Simulation summary

According to r²SCAN, scheelite-type barium tungsten oxide [I4_1/a] (+2% (001) biaxial strain) has a volume of 17 Å³/atom.

At the optB86b-vdW level, Sb2S2Se [R-3m] shows a hole mass (harmonic mean over directions) of 0.381 m_e, a shear modulus (Hill average) of 23.19 GPa, a Young's modulus (Hill average) of 57.43 GPa, an elastic constant C11 of 91.14 GPa and an elastic constant C12 of 28.84 GPa.

According to optB88-vdW, orthorhombic K2Rb2SeS [Pmn2_1] (remark: doubtful: it includes the strain energy of another functional's geometry) has an energy of mixing from RbKS and RbKSe in the Pnma structure of 3.469 meV/atom.

According to r²SCAN, tetragonal Zn2HgMg2Se5 [I-4m2] (at 0.5 gigapascals) has a lattice constant a of 4.131 Å, a lattice constant c of 29.52 Å, a density of 5.107 g/cm³, a mean distance to the nearest neighbour of 2.512 Å, a shortest distance from Hg to its first shell of neighbours of 2.652 Å and a longest distance from Hg to its first shell of neighbours of 2.652 Å.

At the SOGGA level, monoclinic SrP [C2/m] shows a density of states within about 0.4 eV of the Fermi level of 0.644 states/eV per atom.

According to SevenNet-0 (machine-learned potential), SrZn2As2 [P-3m1] has a formation energy of -0.7 eV/atom.

According to r²SCAN, tetragonal Na3KS2 [P-4m2] has a volume of 26 Å³/atom.

According to PBEsol, rhombohedral Sn2RbCsO3 [R-3m] (at 4.5 gigapascals) has a volume of 21 Å³/atom.

At the SevenNet-l3i5 (machine-learned potential) level, orthorhombic Nb2TaN [Cmmm] (fixed TaCr2N cell) (remark: doubtful: it relaxed to a cell whose proportions differ from the given one's by over 8%; without LO-TO splitting) shows a highest zone-center phonon of 927 cm-1.

At the HSE06+BSE level, tetragonal MgNaAsO4 [I-4] shows a binding energy of the lowest direct exciton of 1.742 eV, an energy of the lowest bright exciton of 5.184 eV and a refractive index at 589 nm with excitons of 1.642.

According to r²SCAN, Zr2Co2BiSb [P-4m2] (2 + 2 superlattice) has a mean lattice thermal conductivity at 300 K of 14.37 W/(m K), a lattice thermal conductivity across the c axis at 300 K of 16.29 W/(m K), a lattice thermal conductivity along the c axis at 300 K of 10.53 W/(m K) and a mean lattice thermal conductivity at 300 K with a single isotope of each element of 14.72 W/(m K).

According to rev-vdW-DF2, 2H-tantalum(IV) sulfide [P6_3/mmc] (remark: without LO-TO splitting) has a highest zone-center phonon of 394 cm-1. In experiments on TaS2 (P63/mmc), the highest zone-centre phonon is 404 cm⁻¹ (2H, single crystal, 300 K, Raman spectroscopy).

According to HSE06, tetragonal MoTi2Zn [P4/mmm] has a computed band gap of 0.0 eV.

According to PET-MAD-S 1.6 (machine-learned potential), Cs2TiSe3 [Cmcm] (+1% biaxial strain in the (010) plane) has an energy relative to the unstrained cell of 0.923 meV/atom and a mean in-plane stress, positive in tension of 0.415 GPa.

According to LDA, PdBaAs [P-6m2] (on the lattice of LiBaAs) has an elastic Debye temperature of 220.0 K.

At the r²SCAN level, hexagonal trimagnesium dinitride (Mg3N2) [P6_3/mmc] shows a computed smallest direct gap of 1.938 eV. As measured, Mg3N2 (anti-bixbyite, Ia-3) has a band gap of 2.8 eV.

At the HSE06 level, rhombohedral Mn3ZnTe4 [R3m] (remark: not the ground state) shows a computed band gap of 1.5 eV.

At the PET-OMat-S+D3(BJ) (machine-learned potential) level, LiGaS2 [I-42d] shows a shear modulus (Hill average) of 23.59 GPa, a Young's modulus (Hill average) of 61.07 GPa, an elastic constant C11 of 70.29 GPa, an elastic constant C12 of 33.69 GPa, an elastic constant C13 of 42.51 GPa and an elastic constant C33 of 67.97 GPa.

According to WC, tetragonal LaZn2Si2 [P4/mmm] (remark: without LO-TO splitting) has a highest zone-center phonon of 442 cm-1.

At the SOGGA level, TiSiC2 [R3m] (-0.5% uniaxial strain along [0001]) shows a volume of 11 Å³/atom.

At the r²SCAN level, tetragonal Ag3BaGe [I4mm] shows a formation energy of -0.3 eV/atom.

According to LDA, 2H-VTe2 [P63/mmc] has a density of states within about 0.2 eV of the Fermi level of 0.702 states/eV per atom, a spin polarisation near the Fermi level of -35.48 % and a largest spin moment on one atom of 0.714 μB.

At the MACE-MPA-0 (machine-learned potential) level, hexagonal InMo4B2P [P-6m2] shows an elastic constant C44 of 84.83 GPa, a Poisson's ratio (Hill average) of 0.278, a longitudinal speed of sound in a polycrystal of 5.909 km/s, a transverse speed of sound in a polycrystal of 3.276 km/s and an elastic Debye temperature of 452.1 K.

At the PBEsol level, tetragonal Mn2La2O3Se2 [I4/mmm] (remark: without LO-TO splitting) shows a highest zone-center phonon of 448 cm-1.

According to AM05, orthorhombic Cd3S2Se [Pmn2_1] (remark: doubtful: it includes the strain energy of another functional's geometry) has a formation energy of -0.6 eV/atom.

At the r²SCAN level, tetragonal SnSi2 [I4_1/amd] shows a volume of 25 Å³/atom.

According to r²SCAN, W2RuPt3Ni2 [Fmmm] has a volume of 14 Å³/atom.

At the LDA level, monoclinic Au5Ta [C2/m] shows a computed band gap of 0.0 eV.

According to HSE03, geikielite (magnesium metatitanate) [R-3] has a computed smallest direct gap of 5.075 eV. When it is measured, the band gap is 3.7 eV (298 K).

At the HSE06 level, Cs4Br3I [Cmmm] shows a computed band gap of 5.0 eV.

According to TM, trigonal Tl3ClBr2 [P-3m1] has a computed smallest direct gap of 2.026 eV.

According to PET-OMAD-S (machine-learned potential), cubic Sc6B2InSn [Fm-3m] has a transverse speed of sound in a polycrystal of 3.664 km/s and an elastic Debye temperature of 446.0 K.